{"compound": "Al2InVCa2S8", "space_group": "P-42m, no. 111", "method": "B1WC", "largest on-site spin moment [μB]": 1.892}
{"compound": "URb2Br6", "space_group": "Fm-3m, no. 225", "method": "r2SCAN meta-GGA", "largest on-site spin moment [μB]": 2.134}
{"compound": "monoclinic double perovskite CrSr2SbO6", "space_group": "C2/m, no. 12", "system": "spins 120° spiral", "method": "AM05+U", "largest on-site spin moment [μB]": 2.888, "relative energy (ferromagnetic start = 0) [meV per Cr atom]": 4.487, "experiment": "CrSr2SbO6 (P-1): ordered moment 2.368 μB (for Cr, 2 K, neutron powder diffraction)"}
{"compound": "cubic ferric fluoride", "space_group": "Pm-3m, no. 221", "system": "spins up-down-up-down", "method": "r2SCAN meta-GGA", "largest on-site spin moment [μB]": 4.051, "ΔE vs. the FM-start solution [meV per Fe atom]": -81.25, "experiment": "FeF3 (pyrochlore, Fd-3m): ordered moment 3.32 μB (for Fe, neutron diffraction)"}